Calculated properties

InGa5As3P3 (#156) | WC | calculated lowest direct band-gap energy E_dir: 0.239 eV
barium zirconium oxide (#140) | GW (G₀W₀@PBEsol) | calculated lowest direct band-gap energy E_dir: 4.823 eV; vs experimental value: BaZrO3 (cubic perovskite, Pm-3m): smallest direct gap = 4.86 eV (UV-visible transmittance)
Te2Nb2O9 (#43) | HSE06 hybrid DFT | calculated lowest direct band-gap energy E_dir: 4.232 eV
plumbous bromide (#62), [100] axis strained by +2%, remaining dimensions unchanged | DFT-LDA | calculated lowest direct band-gap energy E_dir: 2.355 eV
2H-WTe2 (P63/mmc), -0.75% uniaxial strain along [1-100] | GW (G₀W₀@LDA) | calculated lowest direct band-gap energy E_dir: 1.334 eV
Ga2AlInO6 (R3), -3% biaxial strain in the (0001) plane, other dimensions held | HSE06@PBE | calculated lowest direct band-gap energy E_dir: 4.650 eV
CdSn3O4 (Cm) | HSE06@PBE | calculated lowest direct band-gap energy E_dir: 1.553 eV
InGa3Al2N6 (P3m1), +2.25% biaxial strain in the (0001) plane, other dimensions held | PBE0@PBE | calculated lowest direct band-gap energy E_dir: 2.765 eV
KSrLaTeO6 (F-43m) | r2SCAN meta-GGA | calculated lowest direct band-gap energy E_dir: 2.981 eV
PbSnHf2O6 (P4/mmm) | HSE06@PBE | calculated lowest direct band-gap energy E_dir: 3.067 eV
Hf2TiGeO8 (P2/m) | HSE06 hybrid DFT | calculated lowest direct band-gap energy E_dir: 3.846 eV
titanium(IV) oxide (anatase), -0.75% uniaxial strain parallel to [001] | GW (G₀W₀@PBEsol) | calculated lowest direct band-gap energy E_dir: 3.946 eV; vs experimental value: unstrained TiO2 (anatase, I41/amd): smallest direct gap = 3.5 eV
Ba2TiSnO6 (#123), at 8 GPa | LAK | calculated lowest direct band-gap energy E_dir: 3.664 eV
Li6Hf2O7 (C2/c), +3% biaxial strain in the (001) plane, other dimensions held | HSE06@PBE | calculated lowest direct band-gap energy E_dir: 5.824 eV
tetragonal barium metatitanate, +2% (001) biaxial strain, out-of-plane dimension fixed | DFT (PBE) | calculated lowest direct band-gap energy E_dir: 2.288 eV; vs experimental value: unstrained BaTiO3 (P4mm): smallest direct gap = 3.05 eV (298 K, optical absorption)
GeSi15 (#38), -1.6% (010) biaxial strain | GFN1-xTB (tight binding) | calculated lowest direct band-gap energy E_dir: 0.290 eV
GaAl2Sb3 (#156) | GW (G₀W₀@PBE) | calculated lowest direct band-gap energy E_dir: 1.008 eV
Cs3ZnBr5 (#140), -4.5% (001) biaxial strain | HSE06@PBE | calculated lowest direct band-gap energy E_dir: 4.952 eV
silver plumbite (#15), -4.5% (001) biaxial strain, out-of-plane dimension fixed | DFT (PBE) | calculated lowest direct band-gap energy E_dir: 1.290 eV
cubic perovskite caesium tin chloride | HSE06 hybrid DFT | calculated lowest direct band-gap energy E_dir: 1.357 eV; vs experimental value: band gap = 2.83 eV (cubic perovskite, powder, 300 K, UV-visible diffuse reflectance)
CsTlF3 (#225) | HSE06 hybrid DFT | calculated lowest direct band-gap energy E_dir: 3.784 eV
InAl2BP4 (#156), +1.5% uniaxial strain parallel to [0001] | MS2 | calculated lowest direct band-gap energy E_dir: 0.674 eV
YScB2S6 (R-3) | DFT (PBEsol) | calculated lowest direct band-gap energy E_dir: 1.951 eV
VCoSi (#216) | r²SCAN0 (remark: doubtful: the run may have ended in a false, metastable or unconverged electronic or spin state) | calculated lowest direct band-gap energy E_dir: 2.984 eV
Al3SbAs2 (#156), +4.5% shear deformation between [11-20] and [1-100] | r2SCAN meta-GGA | calculated lowest direct band-gap energy E_dir: 0.943 eV
MgZn5STe5 (#156) | DFT-LDA | calculated lowest direct band-gap energy E_dir: 0.712 eV
rutile tin(IV) oxide, +2% (001) biaxial strain | GW (G₀W₀@PBE) | calculated lowest direct band-gap energy E_dir: 2.243 eV; vs experimental value: SnO2 (P42/mnm): band gap = 3.5 eV (n-type electrode)
In6TeO12 (#148) | PBEsol+U | calculated lowest direct band-gap energy E_dir: 1.156 eV
BaAl2HfO6 (#44) | DFT (PBE) | calculated lowest direct band-gap energy E_dir: 3.955 eV
gallium mononitride, +3% (11-20) biaxial strain | DFT (PBE) | calculated lowest direct band-gap energy E_dir: 1.222 eV; vs experimental value: unstrained GaN (2H, P63mc): band gap = 3.4 eV
Li2PNbS6 (#146) | DFT (PBE) | calculated lowest direct band-gap energy E_dir: 1.142 eV
titanium orthosilicate (#187), +1% uniaxial strain parallel to [11-20] | GW (G₀W₀@PBEsol) | calculated lowest direct band-gap energy E_dir: 6.935 eV